Simulation summary

We ran PBEsol on Pt$_7$Sb in Fm$\bar{3}$m and found that its cell volume per atom is 16 Å3/atom.
We ran PBEsol+D3(BJ) on NaAs2 in Fd-3m and found that its cell volume per atom is 20 Å3/atom.
When SnSiGe$_2$ in Cm is calculated with PBE, the cell volume per atom is 26 Å3/atom.
When Ge$_3$Si in R3m is calculated with PBEsol, the cell volume per atom is 22 Å3/atom.
We ran MACE-MPA-0 (machine-learned potential) on BiCu$_4$LiO$_4$ in C2 and found that its cell volume per atom is 14 Å3/atom.
We ran PET-OMAD-S (machine-learned potential) on Sn$_3$Ge$_5$ in Pm (+1% equibiaxial strain in (001)) and found that its cell volume per atom is 28 Å3/atom.
When Nb$_2$CaSrO$_6$ in Fm$\bar{3}$m is calculated with PBEsol, the cell volume per atom is 13 Å3/atom.
When W5Mo3 in P2 (at 12 GPa) is calculated with PET-MAD-S 1.6 (machine-learned potential), the cell volume per atom is 15 Å3/atom.
When rocksalt MnTe is calculated with MACE-MPA-0 (machine-learned potential) (remark: not the ground state), the cell volume per atom is 24 Å3/atom. Experimentally, it has a volume of 26.73 Å³/atom (diffraction).
When W$_2$O$_3$Se$_3$ in Cmm2 (P = 4 GPa) is calculated with PBEsol, the cell volume per atom is 21 Å3/atom.
We ran PBE on AlGaO$_3$ in R3 and found that its cell volume per atom is 9 Å3/atom.
We ran PBEsol on AgBiO3 in R-3 and found that its cell volume per atom is 14 Å3/atom. Measurements on it find a volume of 14.81 Å³/atom (diffraction).
When cristobalite-type BPO4 in I-4 is calculated with r2SCAN, the cell volume per atom is 11 Å3/atom. Measurements on it find a volume of 10.38 Å³/atom (diffraction).
When CuAu-ordered AlGaN$_2$ is calculated with r2SCAN+rVV10, the cell volume per atom is 11 Å3/atom.
We ran rev-vdW-DF2 on Sn$_3$Mo$_2$S$_{10}$ in C2/m (under uniaxial strain of +1.2% in the [010] direction) and found that its cell volume per atom is 21 Å3/atom.
When WSnO$_5$ in Pm (+0.75% equibiaxial strain in (010)) is calculated with PET-OMat-S (machine-learned potential), the cell volume per atom is 14 Å3/atom.
When Sc3TaO7 in C2221 (-2% biaxial strain in the (001) plane) is calculated with PBE, the cell volume per atom is 12 Å3/atom.
We ran PBE+D3(BJ) on 1T-PtTe$_2$ and found that its cell volume per atom is 24 Å3/atom. Measurements on it find a volume of 24.43 Å³/atom (diffraction).
We ran PBEsol on InLiO$_2$ in I4$_1$/amd (+3.6% equibiaxial strain in (100)) and found that its cell volume per atom is 11 Å3/atom.
We ran RPBE on Ti$_2$LaLiO$_6$ in I$\bar{4}$2m (P = 4.5 GPa) and found that its cell volume per atom is 11 Å3/atom.
When beta-HgS is calculated with LDA, the cell volume per atom is 25 Å3/atom. Experiment gives HgS (F-43m) a volume of 25.05 Å³/atom (diffraction).
When SnO2 in P6222 is calculated with LDA, the cell volume per atom is 22 Å3/atom. In the lab, SnO2 (P42/mnm) shows a volume of 11.92 Å³/atom (diffraction).
When B3 AlAs (P = 4 GPa) is calculated with PBEsol, the cell volume per atom is 22 Å3/atom. When AlAs (F-43m) at ambient pressure is measured, the volume is 22.67 Å³/atom (diffraction).
We ran r2SCAN on Pd$_2$SrSi$_2$ in I4/mmm and found that its cell volume per atom is 19 Å3/atom.
We ran PBEsol on ZnK2O2 in Immm, No. 71 and found that its cell volume per atom is 17 Å3/atom.
We ran EAM (force field) on Ni$_3$Co$_3$Fe$_2$ in Pmc2$_1$ and found that its cell volume per atom is 11 Å3/atom.
We ran PBE on WTaGe$_4$ in Cmmm and found that its cell volume per atom is 16 Å3/atom.
We ran r2SCAN on T′-PdLa$_2$O$_4$ in I4/mmm and found that its cell volume per atom is 15 Å3/atom. In experiments on PdLa2O4 (I4/mmm), the volume is 14.82 Å³/atom (diffraction).
When PtNi3Si4 in R3 (-4.5% biaxial strain in the (0001) plane) is calculated with PBEsol, the cell volume per atom is 12 Å3/atom.
When Ag$_3$CoCr$_3$O$_8$ in C2/m is calculated with PBE+U, the cell volume per atom is 13 Å3/atom.
We ran PET-OMat-S (machine-learned potential) on Zr$_5$SiN$_8$ in F$\bar{4}$3m and found that its cell volume per atom is 13 Å3/atom.
We ran PBEsol on Pt$_2$Ge in P6$_3$/mmc and found that its cell volume per atom is 15 Å3/atom.